Relaxed structures from a DFT study of interstitial C in Sb2Se3 (Pnma)

They can include metastable forms and reference structures, such as a clean host or a free molecule. Learned potentials proposed many of the starting structures, and made any amorphous part.

A periodic cell (CSb24Se36, charge +3, net moment 1 μB), relaxed in HSE06 with forces of up to 0.20 eV/Å left:
61
Lattice="0 0 -11.609 0 -11.9659 0 -12.0115 0 0" pbc="T T T"
Sb -4.361 -9.078 -11.297
Sb -4.4 -4.908 -11.288
Se -10.553 -9.005 -10.963
Se -10.485 -1.079 -11.031
Sb -4.192 -1.011 -11.008
Se -10.56 -5.082 -10.944
C -1.611 -6.873 -10.523
Se -6.617 -8.965 -10.091
Se -6.656 -5.038 -10.09
Se -6.612 -1.015 -10.094
Sb -11.693 -11.017 -9.743
Sb -11.714 -3.061 -9.718
Sb -11.628 -7.011 -9.476
Se -3.483 -10.969 -9.367
Se -3.024 -7.028 -9.405
Se -3.476 -3.024 -9.359
Se -9.533 -11.048 -8.118
Se -9.538 -3.029 -8.108
Se -9.328 -7.047 -7.948
Sb -5.63 -10.937 -7.787
Sb -5.622 -3.003 -7.789
Se -0.607 -8.999 -7.362
Se -0.571 -5.09 -7.402
Sb -6.051 -6.957 -7.228
Se -0.659 -1.028 -7.163
Se -4.456 -8.887 -6.498
Se -4.478 -5.025 -6.44
Sb -10.189 -1.066 -6.439
Se -4.487 -0.982 -6.44
Sb -10.263 -9.023 -6.307
Sb -10.252 -5.074 -6.279
Sb -1.766 -11.046 -5.362
Sb -1.712 -7.014 -5.422
Sb -1.751 -2.955 -5.333
Se -7.523 -3.043 -5.162
Se -7.51 -11.014 -5.147
Se -7.552 -7.038 -5.018
Se -11.35 -7.029 -4.383
Se -11.411 -3.087 -4.266
Se -11.44 -10.95 -4.226
Sb -6.365 -1.048 -3.907
Sb -6.392 -4.944 -3.658
Sb -6.375 -9.106 -3.634
Se -2.514 -8.955 -3.587
Se -2.481 -5.072 -3.572
Se -2.474 -1.029 -3.573
Sb -0.269 -9.188 -2.274
Se -8.538 -9.02 -2.177
Se -8.54 -5.008 -2.163
Sb -0.26 -4.856 -2.219
Se -8.414 -1.02 -2.179
Sb -0.298 -1.027 -1.958
Se -5.449 -7 -1.454
Se -5.369 -10.983 -1.429
Se -5.365 -3.054 -1.436
Se -1.486 -10.994 -0.712
Se -1.797 -6.947 -0.735
Se -1.485 -3.013 -0.708
Sb -7.747 -11.023 -0.357
Sb -7.748 -3.011 -0.364
Sb -7.772 -7.029 -0.315

A periodic cell (CSb24Se36, charge +2), relaxed in HSE06 with forces of up to 0.13 eV/Å left:
61
Lattice="0 0 -11.609 0 -11.9659 0 -12.0115 0 0" pbc="T T T"
Sb -4.303 -8.983 -11.186
Sb -4.25 -4.974 -11.158
Sb -4.302 -1.014 -11.217
Se -10.447 -8.879 -10.99
Se -10.395 -4.967 -11.012
Se -10.668 -0.914 -10.608
Se -6.624 -8.972 -10.11
Se -6.612 -5.008 -10.138
Se -6.635 -1.026 -10.135
Sb -0.549 -10.075 -9.999
Sb -11.576 -6.885 -9.686
Sb -11.734 -3.116 -9.599
Se -3.53 -11.015 -9.406
Se -3.439 -6.984 -9.405
Se -3.466 -3.002 -9.405
C -11.316 -11.728 -9.129
Se -9.714 -11.019 -8.22
Se -9.53 -7.008 -8.015
Se -9.521 -3.111 -8.05
Sb -5.545 -6.961 -7.814
Sb -5.566 -2.973 -7.78
Se -0.381 -0.739 -7.761
Sb -5.612 -10.956 -7.705
Se -0.641 -4.999 -7.195
Se -0.699 -8.98 -7.132
Se -4.435 -8.963 -6.418
Se -4.445 -4.96 -6.416
Se -4.439 -0.979 -6.414
Sb -10.226 -5.034 -6.275
Sb -10.171 -1.089 -6.3
Sb -10.315 -9.034 -6.207
Sb -1.709 -6.937 -5.394
Sb -1.759 -10.891 -5.261
Se -7.577 -11.024 -5.236
Se -7.538 -7.024 -5.202
Se -7.56 -3.014 -5.192
Sb -1.777 -3.021 -5.217
Se -11.347 -2.889 -4.406
Se -11.362 -11.029 -4.331
Se -11.366 -7.048 -4.305
Sb -6.463 -9.009 -3.816
Sb -6.433 -5.036 -3.813
Sb -6.476 -1.034 -3.807
Se -2.469 -9.003 -3.542
Se -2.428 -4.908 -3.523
Se -2.464 -0.999 -3.428
Se -8.564 -9.01 -2.22
Se -8.538 -5.006 -2.23
Se -8.57 -1.002 -2.186
Sb -0.224 -8.869 -2.13
Sb -0.254 -1.048 -2.037
Sb -0.241 -4.928 -1.919
Se -5.382 -7.013 -1.555
Se -5.403 -10.974 -1.47
Se -5.386 -3.013 -1.51
Se -1.474 -6.927 -0.754
Se -1.468 -10.953 -0.729
Se -1.426 -2.994 -0.578
Sb -7.711 -6.992 -0.471
Sb -7.741 -10.995 -0.402
Sb -7.701 -3.024 -0.41

A periodic cell (CSb24Se36, charge +1, net moment 1 μB), relaxed in HSE06:
61
Lattice="0 0 -11.609 0 -11.9659 0 -12.0115 0 0" pbc="T T T"
Sb -4.249 -4.956 -11.257
Sb -4.278 -8.937 -11.243
Sb -4.26 -0.965 -11.223
Se -10.444 -9.022 -11.018
Se -10.421 -5.091 -10.951
Se -10.485 -1.029 -10.892
Se -6.619 -8.944 -10.18
Se -6.612 -4.964 -10.237
Se -6.604 -0.985 -10.159
Sb -11.639 -7.015 -9.774
Sb -11.618 -11.005 -9.598
Se -3.472 -10.932 -9.451
Se -3.476 -6.928 -9.472
Sb -11.671 -2.98 -9.454
Se -3.468 -2.992 -9.458
Se -9.455 -10.961 -8.047
Se -9.61 -7.07 -8.009
Se -9.466 -3.13 -8.035
Sb -5.594 -10.913 -7.877
Sb -5.582 -6.873 -7.872
Sb -5.584 -2.966 -7.864
Se -0.507 -1.104 -7.436
Se -0.652 -5.031 -7.184
Se -0.605 -9.243 -6.893
Se -4.457 -8.865 -6.538
Se -4.429 -4.931 -6.474
Se -4.454 -0.971 -6.542
Sb -10.197 -1.104 -6.302
Sb -10.049 -9.059 -6.2
Sb -10.271 -5.088 -6.178
C -0.868 -10.506 -5.523
Sb -1.631 -2.985 -5.432
Se -7.503 -10.974 -5.236
Se -7.5 -6.987 -5.223
Sb -1.741 -6.903 -5.183
Se -7.5 -3.001 -5.229
Sb -2.84 -10.838 -4.844
Se -11.42 -11.001 -4.483
Se -11.306 -2.968 -4.355
Se -11.35 -7.003 -4.243
Sb -6.378 -4.995 -3.853
Sb -6.398 -8.982 -3.839
Sb -6.414 -1.015 -3.836
Se -2.395 -4.886 -3.526
Se -2.467 -1.034 -3.417
Se -2.607 -8.757 -3.215
Se -8.521 -8.978 -2.276
Se -8.514 -4.963 -2.278
Se -8.529 -0.974 -2.268
Sb -0.205 -4.911 -1.967
Sb -0.267 -8.955 -1.897
Sb -0.278 -0.931 -1.888
Se -5.387 -6.972 -1.572
Se -5.384 -2.949 -1.55
Se -5.369 -10.959 -1.527
Se -1.449 -2.934 -0.651
Se -1.464 -10.928 -0.564
Se -1.412 -6.902 -0.642
Sb -7.715 -10.952 -0.476
Sb -7.728 -6.948 -0.488
Sb -7.718 -2.989 -0.484

A periodic cell (CSb24Se36), relaxed in HSE06 with forces of up to 0.13 eV/Å left:
61
Lattice="0 0 -11.609 0 -11.9659 0 -12.0115 0 0" pbc="T T T"
Sb -4.257 -8.952 -11.226
Sb -4.307 -5.023 -11.161
Sb -4.301 -1.003 -11.182
Se -10.744 -1.422 -11.1
Se -10.563 -9.02 -10.987
Se -10.458 -5.018 -10.911
Se -6.624 -9.006 -10.155
Se -6.648 -5.007 -10.122
Se -6.657 -1.01 -10.142
Sb -11.84 -7.045 -9.828
Sb -11.802 -10.983 -9.503
Se -3.492 -10.99 -9.412
Se -3.527 -6.991 -9.392
Sb -11.802 -3.131 -9.255
Se -3.543 -3.005 -9.346
Se -9.492 -11.105 -8.308
Se -9.589 -6.923 -8.237
Se -9.492 -3.046 -8.092
Sb -5.605 -10.959 -7.809
Sb -5.67 -6.978 -7.83
Sb -5.666 -2.962 -7.787
Se -0.631 -9.061 -7.548
Se -0.584 -1.035 -7.416
Se -0.647 -5.029 -7.263
Se -4.497 -8.957 -6.466
Sb -10.277 -8.943 -6.467
Se -4.546 -4.976 -6.454
Sb -10.229 -0.983 -6.358
Se -4.482 -0.977 -6.438
Sb -10.258 -5.12 -6.31
Sb -1.71 -10.887 -5.401
Se -7.582 -11.02 -5.198
Se -7.586 -7.043 -5.203
Sb -1.783 -6.912 -5.21
Sb -1.715 -3.076 -5.244
Se -7.576 -3.036 -5.18
Se -11.264 -10.856 -4.675
Se -11.293 -7.13 -4.543
Se -11.29 -2.921 -4.417
Sb -6.388 -5.033 -3.906
Sb -6.444 -9.03 -3.848
Sb -6.418 -1.043 -3.84
Se -2.431 -8.993 -3.574
Se -2.375 -5.008 -3.527
Se -2.321 -0.997 -3.519
Se -8.544 -9 -2.232
Se -8.517 -5.016 -2.249
Se -8.531 -1.023 -2.241
Sb -0.058 -0.622 -2.23
Sb -0.325 -8.966 -1.776
Sb -11.726 -4.364 -1.556
Se -5.399 -10.989 -1.496
Se -5.379 -6.989 -1.493
Se -5.383 -3.018 -1.536
C -11.949 -2.26 -0.838
Se -1.546 -11 -0.671
Se -1.505 -7.037 -0.622
Sb -7.728 -3.012 -0.484
Sb -7.738 -10.981 -0.429
Sb -7.743 -7.027 -0.447
Se -1.609 -3.128 -0.287

A periodic cell (CSb24Se36, charge -1, net moment 1 μB), relaxed in HSE06 with forces of up to 0.11 eV/Å left:
61
Lattice="0 0 -11.609 0 -11.9659 0 -12.0115 0 0" pbc="T T T"
Sb -4.466 -9.216 -11.228
Sb -4.461 -0.747 -11.181
Sb -4.192 -4.965 -10.954
Se -10.526 -9 -10.935
Se -10.51 -5.025 -10.935
Se -10.521 -1.055 -10.937
Se -6.611 -4.983 -10.074
Se -6.677 -8.9 -9.928
Se -6.682 -1.04 -9.908
Sb -11.666 -11.009 -9.603
Sb -11.682 -7.008 -9.592
Sb -11.692 -3.038 -9.602
Se -3.499 -10.945 -9.289
Se -3.431 -6.923 -9.285
Se -3.46 -2.996 -9.291
Se -9.536 -10.991 -8.035
Se -9.535 -7.007 -8.041
Se -9.552 -3.008 -8.044
Sb -5.538 -6.913 -7.755
Sb -5.626 -10.931 -7.703
Sb -5.571 -2.983 -7.743
Se -0.629 -8.983 -7.271
Se -0.622 -4.983 -7.28
Se -0.631 -0.995 -7.267
Se -4.471 -8.929 -6.352
Se -4.463 -0.966 -6.381
Se -4.499 -4.939 -6.26
Sb -10.274 -9.004 -6.249
Sb -10.26 -5.015 -6.236
Sb -10.28 -1.041 -6.239
Sb -1.699 -10.953 -5.365
Sb -1.699 -6.939 -5.354
Sb -1.706 -3.015 -5.366
Se -7.561 -10.998 -5.172
Se -7.665 -6.936 -5.155
Se -7.682 -3.102 -5.166
Se -11.361 -10.976 -4.32
Se -11.348 -6.982 -4.332
Se -11.35 -3.005 -4.335
Sb -6.458 -8.974 -3.8
Sb -6.474 -5.003 -3.847
Sb -6.426 -1.04 -3.798
Se -2.436 -8.925 -3.584
Se -2.454 -4.976 -3.557
Se -2.447 -1.023 -3.593
Se -4.972 -10.966 -2.417
Se -8.556 -4.982 -2.152
Se -8.447 -9.11 -2.076
Se -8.427 -0.873 -2.079
Sb -0.352 -8.93 -1.962
Sb -0.344 -4.959 -1.952
Sb -0.362 -0.979 -1.97
Se -5.402 -7.073 -1.499
Se -5.381 -2.901 -1.478
C -5.546 -10.957 -0.638
Se -1.534 -10.936 -0.639
Se -1.532 -6.938 -0.639
Se -1.539 -2.969 -0.646
Sb -7.717 -6.998 -0.422
Sb -7.712 -3.005 -0.435
Sb -7.673 -10.987 -0.134

A periodic cell (CSb24Se36, charge -2), relaxed in HSE06:
61
Lattice="0 0 -11.609 0 -11.9659 0 -12.0115 0 0" pbc="T T T"
Sb -4.502 -9.221 -11.26
Sb -4.489 -0.713 -11.231
Se -10.534 -8.995 -10.935
Se -10.533 -5.021 -10.929
Sb -4.182 -4.967 -10.913
Se -10.544 -1.058 -10.936
Se -6.604 -4.978 -10.041
Se -6.677 -8.882 -9.893
Se -6.668 -1.067 -9.882
Sb -11.672 -11.005 -9.607
Sb -11.697 -7.004 -9.582
Sb -11.723 -3.043 -9.592
Se -3.494 -10.949 -9.301
Se -3.418 -6.919 -9.262
Se -3.43 -3.02 -9.253
Se -9.536 -7.012 -8.054
Se -9.569 -3 -8.06
Se -9.537 -10.989 -8.041
Sb -5.598 -10.936 -7.71
Sb -5.53 -6.926 -7.735
Sb -5.551 -2.989 -7.742
Se -0.62 -8.984 -7.269
Se -0.61 -4.978 -7.292
Se -0.632 -0.994 -7.27
Se -4.43 -8.947 -6.368
Se -4.456 -0.966 -6.366
Sb -10.259 -8.999 -6.249
Sb -10.222 -5.012 -6.234
Se -4.509 -4.957 -6.225
Sb -10.273 -1.048 -6.242
Sb -1.697 -10.955 -5.368
Sb -1.691 -6.932 -5.372
Sb -1.706 -3.019 -5.388
Se -7.55 -10.996 -5.159
Se -7.717 -6.926 -5.212
Se -7.748 -3.097 -5.203
Se -11.348 -3.006 -4.353
Se -11.356 -10.973 -4.32
Se -11.343 -6.978 -4.339
Sb -6.548 -5.005 -3.918
Sb -6.403 -8.986 -3.785
Sb -6.395 -1.025 -3.763
Se -2.428 -8.918 -3.593
Se -2.446 -4.976 -3.568
Se -2.434 -1.031 -3.608
Se -4.975 -10.989 -2.426
Se -8.417 -9.116 -2.063
Se -8.592 -4.989 -2.142
Se -8.413 -0.859 -2.053
Sb -0.349 -8.922 -1.974
Sb -0.342 -4.954 -1.957
Sb -0.361 -0.979 -1.974
Se -5.404 -7.051 -1.475
Se -5.397 -2.916 -1.466
Se -1.534 -10.933 -0.654
Se -1.537 -6.934 -0.653
Se -1.548 -2.967 -0.659
C -5.546 -10.961 -0.601
Sb -7.726 -6.993 -0.43
Sb -7.716 -3.005 -0.425
Sb -7.655 -10.975 -0.104

A periodic cell (CSb24Se36, charge +4), relaxed in DD-RSH-CAM with forces of up to 0.18 eV/Å left:
61
Lattice="0 0 -11.609 0 -11.9659 0 -12.0115 0 0" pbc="T T T"
Sb -4.414 -9.107 -11.302
Sb -4.406 -4.922 -11.291
Se -10.488 -1.072 -11.048
Sb -4.181 -1.026 -11.023
Se -10.548 -8.986 -10.922
Se -10.576 -5.11 -10.935
C -1.609 -6.994 -10.409
Se -6.67 -8.976 -10.091
Se -6.674 -5.038 -10.103
Se -6.613 -1.026 -10.108
Sb -11.719 -11.016 -9.718
Sb -11.719 -3.081 -9.697
Se -3.475 -10.983 -9.38
Sb -11.583 -7.05 -9.417
Se -3.469 -3.041 -9.376
Se -2.945 -6.912 -9.242
Se -9.529 -11.065 -8.119
Se -9.529 -3.013 -8.116
Se -9.387 -7.04 -7.978
Sb -5.644 -10.935 -7.813
Sb -5.629 -3.012 -7.801
Se -0.582 -8.933 -7.46
Se -0.56 -5.129 -7.459
Sb -6.038 -6.953 -7.264
Se -0.673 -1.037 -7.145
Se -4.441 -8.876 -6.547
Se -4.462 -5.032 -6.454
Se -4.485 -0.987 -6.453
Sb -10.179 -1.056 -6.428
Sb -10.275 -9.049 -6.278
Sb -10.258 -5.05 -6.272
Sb -1.745 -6.997 -5.371
Sb -1.792 -11.074 -5.321
Sb -1.793 -2.924 -5.302
Se -7.515 -11.016 -5.196
Se -7.519 -3.041 -5.201
Se -7.594 -7.038 -5.065
Se -11.341 -7.026 -4.391
Se -11.424 -10.924 -4.258
Se -11.414 -3.109 -4.267
Sb -6.341 -1.047 -3.966
Sb -6.414 -9.09 -3.664
Sb -6.409 -4.953 -3.667
Se -2.508 -8.938 -3.556
Se -2.489 -5.084 -3.525
Se -2.47 -1.009 -3.538
Sb -0.237 -9.155 -2.258
Se -8.572 -9.03 -2.19
Se -8.574 -4.996 -2.187
Sb -0.213 -4.823 -2.245
Se -8.4 -1.021 -2.211
Sb -0.207 -0.996 -1.88
Se -5.469 -7.011 -1.493
Se -5.354 -3.075 -1.459
Se -5.353 -10.959 -1.431
Se -1.473 -10.978 -0.708
Se -1.463 -2.985 -0.733
Se -1.731 -6.98 -0.615
Sb -7.76 -11.049 -0.37
Sb -7.75 -3.009 -0.378
Sb -7.798 -7.02 -0.344

A periodic cell (CSb24Se36, charge +3, net moment 1 μB), relaxed in DD-RSH-CAM with forces of up to 0.17 eV/Å left:
61
Lattice="0 0 -11.609 0 -11.9659 0 -12.0115 0 0" pbc="T T T"
Sb -4.352 -9.077 -11.284
Sb -4.395 -4.911 -11.28
Se -10.551 -9.005 -10.973
Se -10.562 -5.089 -10.952
Se -10.487 -1.083 -11.039
Sb -4.188 -1.01 -11.014
C -1.604 -6.864 -10.517
Se -6.623 -8.967 -10.085
Se -6.663 -5.034 -10.082
Se -6.615 -1.017 -10.085
Sb -11.708 -11.017 -9.749
Sb -11.73 -3.067 -9.725
Sb -11.623 -7.015 -9.47
Se -3.473 -10.969 -9.36
Se -3.024 -7.023 -9.404
Se -3.47 -3.026 -9.354
Se -9.528 -11.047 -8.126
Se -9.533 -3.03 -8.116
Se -9.325 -7.048 -7.951
Sb -5.639 -10.936 -7.783
Sb -5.629 -3.004 -7.785
Se -0.609 -8.998 -7.369
Se -0.571 -5.093 -7.409
Sb -6.049 -6.956 -7.242
Se -0.664 -1.03 -7.173
Se -4.452 -8.887 -6.495
Se -4.475 -5.024 -6.433
Sb -10.188 -1.066 -6.436
Se -4.484 -0.981 -6.431
Sb -10.256 -9.034 -6.301
Sb -10.242 -5.064 -6.276
Sb -1.768 -11.046 -5.36
Sb -1.721 -7.014 -5.423
Sb -1.752 -2.956 -5.331
Se -7.51 -11.012 -5.157
Se -7.524 -3.045 -5.173
Se -7.565 -7.04 -5.018
Se -11.349 -7.029 -4.376
Se -11.4 -3.084 -4.264
Se -11.431 -10.952 -4.224
Sb -6.358 -1.049 -3.913
Sb -6.387 -4.948 -3.658
Sb -6.369 -9.102 -3.634
Se -2.518 -8.955 -3.583
Se -2.485 -5.071 -3.566
Se -2.483 -1.028 -3.566
Sb -0.264 -9.172 -2.266
Se -8.543 -9.022 -2.18
Se -8.549 -5.004 -2.169
Sb -0.253 -4.867 -2.213
Se -8.428 -1.021 -2.19
Sb -0.285 -1.024 -1.96
Se -5.449 -7.002 -1.458
Se -5.365 -10.984 -1.434
Se -5.36 -3.052 -1.442
Se -1.486 -10.992 -0.704
Se -1.794 -6.946 -0.73
Se -1.485 -3.011 -0.703
Sb -7.752 -11.027 -0.357
Sb -7.752 -3.007 -0.365
Sb -7.782 -7.026 -0.318

A periodic cell (CSb24Se36, charge +2), relaxed in DD-RSH-CAM with forces of up to 0.14 eV/Å left:
61
Lattice="0 0 -11.609 0 -11.9659 0 -12.0115 0 0" pbc="T T T"
Sb -4.3 -8.982 -11.186
Sb -4.244 -4.975 -11.158
Sb -4.294 -1.015 -11.216
Se -10.445 -8.888 -11.003
Se -10.396 -4.97 -11.018
Se -10.666 -0.908 -10.615
Se -6.629 -8.971 -10.103
Se -6.615 -5.009 -10.133
Se -6.637 -1.026 -10.129
Sb -0.559 -10.071 -9.997
Sb -11.59 -6.892 -9.693
Sb -11.748 -3.112 -9.603
Se -3.518 -11.014 -9.399
Se -3.431 -6.985 -9.399
Se -3.458 -3.002 -9.398
C -11.318 -11.727 -9.133
Se -9.716 -11.017 -8.225
Se -9.515 -3.106 -8.059
Se -9.528 -7.015 -8.023
Sb -5.554 -6.96 -7.811
Sb -5.576 -2.971 -7.777
Se -0.384 -0.743 -7.765
Sb -5.621 -10.954 -7.698
Se -0.646 -4.997 -7.205
Se -0.701 -8.981 -7.132
Se -4.434 -8.961 -6.409
Se -4.445 -4.957 -6.408
Se -4.438 -0.977 -6.403
Sb -10.223 -5.032 -6.278
Sb -10.165 -1.09 -6.297
Sb -10.309 -9.032 -6.205
Sb -1.716 -6.938 -5.385
Sb -1.763 -10.894 -5.261
Se -7.578 -11.024 -5.247
Se -7.536 -7.023 -5.21
Se -7.558 -3.015 -5.2
Sb -1.778 -3.024 -5.219
Se -11.339 -2.894 -4.399
Se -11.358 -11.033 -4.321
Se -11.359 -7.04 -4.3
Sb -6.453 -9.008 -3.817
Sb -6.422 -5.036 -3.816
Sb -6.467 -1.035 -3.809
Se -2.474 -8.998 -3.536
Se -2.435 -4.91 -3.513
Se -2.468 -1 -3.423
Se -8.572 -9.01 -2.227
Se -8.545 -5.005 -2.238
Se -8.578 -1.002 -2.192
Sb -0.212 -8.873 -2.127
Sb -0.246 -1.048 -2.037
Sb -0.228 -4.926 -1.913
Se -5.377 -7.013 -1.564
Se -5.4 -10.975 -1.475
Se -5.382 -3.011 -1.515
Se -1.48 -10.953 -0.736
Se -1.471 -6.926 -0.747
Se -1.432 -2.993 -0.57
Sb -7.717 -6.991 -0.471
Sb -7.747 -10.995 -0.401
Sb -7.708 -3.024 -0.411

A periodic cell (CSb24Se36, charge +1, net moment 1 μB), relaxed in DD-RSH-CAM:
61
Lattice="0 0 -11.609 0 -11.9659 0 -12.0115 0 0" pbc="T T T"
Sb -4.243 -4.956 -11.257
Sb -4.273 -8.938 -11.243
Sb -4.254 -0.966 -11.222
Se -10.442 -9.023 -11.023
Se -10.419 -5.091 -10.959
Se -10.483 -1.031 -10.897
Se -6.623 -8.943 -10.174
Se -6.614 -4.964 -10.231
Se -6.608 -0.986 -10.152
Sb -11.651 -7.014 -9.779
Sb -11.632 -11.007 -9.6
Se -3.469 -6.929 -9.466
Sb -11.681 -2.984 -9.457
Se -3.462 -2.992 -9.451
Se -3.465 -10.932 -9.445
Se -9.453 -10.96 -8.054
Se -9.607 -7.071 -8.016
Se -9.463 -3.131 -8.043
Sb -5.604 -10.912 -7.875
Sb -5.59 -6.873 -7.868
Sb -5.594 -2.965 -7.859
Se -0.514 -1.1 -7.441
Se -0.656 -5.031 -7.19
Se -0.611 -9.245 -6.892
Se -4.454 -8.866 -6.528
Se -4.428 -4.93 -6.465
Se -4.451 -0.967 -6.534
Sb -10.191 -1.102 -6.305
Sb -10.043 -9.057 -6.197
Sb -10.267 -5.086 -6.179
C -0.872 -10.509 -5.524
Sb -1.638 -2.982 -5.427
Se -7.506 -10.975 -5.244
Se -7.5 -6.988 -5.232
Sb -1.746 -6.904 -5.187
Se -7.5 -3.001 -5.238
Sb -2.848 -10.84 -4.841
Se -11.424 -11.001 -4.483
Se -11.302 -2.967 -4.351
Se -11.346 -7.003 -4.238
Sb -6.367 -4.996 -3.858
Sb -6.389 -8.983 -3.841
Sb -6.406 -1.015 -3.839
Se -2.401 -4.886 -3.52
Se -2.468 -1.038 -3.407
Se -2.603 -8.755 -3.211
Se -8.527 -8.978 -2.283
Se -8.519 -4.963 -2.286
Se -8.536 -0.974 -2.275
Sb -0.193 -4.91 -1.967
Sb -0.249 -8.956 -1.893
Sb -0.264 -0.932 -1.878
Se -5.383 -6.972 -1.58
Se -5.381 -2.949 -1.557
Se -5.367 -10.96 -1.533
Se -1.464 -10.926 -0.557
Se -1.414 -6.901 -0.639
Se -1.45 -2.933 -0.644
Sb -7.722 -10.952 -0.475
Sb -7.734 -6.947 -0.489
Sb -7.724 -2.989 -0.484

A periodic cell (CSb24Se36), relaxed in DD-RSH-CAM with forces of up to 0.11 eV/Å left:
61
Lattice="0 0 -11.609 0 -11.9659 0 -12.0115 0 0" pbc="T T T"
Sb -4.25 -8.953 -11.227
Sb -4.3 -5.023 -11.161
Sb -4.294 -1.004 -11.182
Se -10.74 -1.425 -11.104
Se -10.564 -9.022 -10.993
Se -10.451 -5.021 -10.905
Se -6.628 -9.006 -10.149
Se -6.651 -5.006 -10.117
Se -6.661 -1.009 -10.135
Sb -11.849 -7.046 -9.821
Sb -11.809 -10.996 -9.514
Se -3.482 -10.989 -9.407
Se -3.519 -6.991 -9.386
Sb -11.812 -3.133 -9.257
Se -3.534 -3.005 -9.339
Se -9.489 -11.101 -8.311
Se -9.581 -6.925 -8.238
Se -9.492 -3.046 -8.094
Sb -5.612 -10.957 -7.806
Sb -5.68 -6.977 -7.83
Sb -5.674 -2.96 -7.785
Se -0.637 -9.058 -7.547
Se -0.592 -1.034 -7.415
Se -0.654 -5.033 -7.264
Se -4.497 -8.954 -6.457
Sb -10.273 -8.945 -6.469
Se -4.545 -4.975 -6.445
Sb -10.222 -0.982 -6.357
Se -4.48 -0.975 -6.428
Sb -10.254 -5.119 -6.305
Sb -1.717 -10.886 -5.405
Se -7.581 -11.024 -5.209
Se -7.587 -7.043 -5.212
Sb -1.787 -6.915 -5.208
Sb -1.723 -3.069 -5.248
Se -7.576 -3.037 -5.19
Se -11.264 -10.857 -4.668
Se -11.292 -7.126 -4.531
Se -11.289 -2.919 -4.411
Sb -6.436 -9.03 -3.852
Sb -6.375 -5.033 -3.911
Sb -6.408 -1.044 -3.843
Se -2.441 -8.996 -3.566
Se -2.38 -5.004 -3.519
Se -2.328 -0.996 -3.514
Se -8.527 -5.013 -2.255
Se -8.553 -8.999 -2.238
Se -8.539 -1.021 -2.247
Sb -0.054 -0.622 -2.236
Sb -0.315 -8.964 -1.777
Sb -11.716 -4.376 -1.568
Se -5.397 -10.989 -1.502
Se -5.376 -6.988 -1.501
Se -5.38 -3.018 -1.542
C -11.939 -2.267 -0.843
Se -1.551 -10.997 -0.668
Se -1.502 -7.027 -0.623
Sb -7.734 -3.01 -0.482
Sb -7.745 -10.981 -0.43
Sb -7.749 -7.026 -0.447
Se -1.601 -3.124 -0.282

A periodic cell (CSb24Se36, charge -1, net moment 1 μB), relaxed in DD-RSH-CAM with forces of up to 0.13 eV/Å left:
61
Lattice="0 0 -11.609 0 -11.9659 0 -12.0115 0 0" pbc="T T T"
Sb -4.46 -9.209 -11.216
Sb -4.455 -0.748 -11.168
Sb -4.192 -4.966 -10.959
Se -10.522 -9.001 -10.937
Se -10.511 -5.027 -10.946
Se -10.518 -1.058 -10.942
Se -6.612 -4.981 -10.058
Se -6.683 -8.894 -9.916
Se -6.687 -1.044 -9.895
Sb -11.684 -11.011 -9.611
Sb -11.698 -7.007 -9.598
Sb -11.708 -3.041 -9.613
Se -3.494 -10.943 -9.277
Se -3.433 -6.942 -9.286
Se -3.462 -2.981 -9.291
Se -9.527 -7.011 -8.056
Se -9.551 -3.007 -8.057
Se -9.538 -10.99 -8.045
Sb -5.551 -6.913 -7.753
Sb -5.641 -10.931 -7.697
Sb -5.586 -2.982 -7.741
Se -0.635 -8.984 -7.281
Se -0.624 -4.98 -7.279
Se -0.636 -0.996 -7.275
Se -4.464 -0.964 -6.377
Sb -10.272 -9.002 -6.253
Se -4.471 -8.93 -6.346
Se -4.499 -4.938 -6.252
Sb -10.246 -5.018 -6.244
Sb -10.275 -1.041 -6.243
Sb -1.707 -10.953 -5.366
Sb -1.702 -6.943 -5.351
Sb -1.714 -3.011 -5.363
Se -7.565 -11 -5.183
Se -7.659 -6.935 -5.173
Se -7.676 -3.101 -5.184
Se -11.359 -10.977 -4.314
Se -11.341 -6.978 -4.325
Se -11.347 -3.011 -4.33
Sb -6.463 -5.004 -3.858
Sb -6.443 -8.974 -3.818
Sb -6.409 -1.042 -3.815
Se -2.441 -8.93 -3.574
Se -2.455 -4.977 -3.55
Se -2.453 -1.019 -3.583
Se -4.967 -10.965 -2.409
Se -8.558 -4.982 -2.16
Se -8.431 -9.107 -2.078
Se -8.41 -0.874 -2.08
Sb -0.338 -8.926 -1.956
Sb -0.35 -0.979 -1.964
Sb -0.329 -4.96 -1.945
Se -5.405 -7.074 -1.504
Se -5.382 -2.898 -1.479
C -5.546 -10.958 -0.632
Se -1.537 -10.934 -0.634
Se -1.535 -6.936 -0.631
Se -1.541 -2.97 -0.64
Sb -7.727 -6.993 -0.414
Sb -7.72 -3.008 -0.427
Sb -7.679 -10.986 -0.126
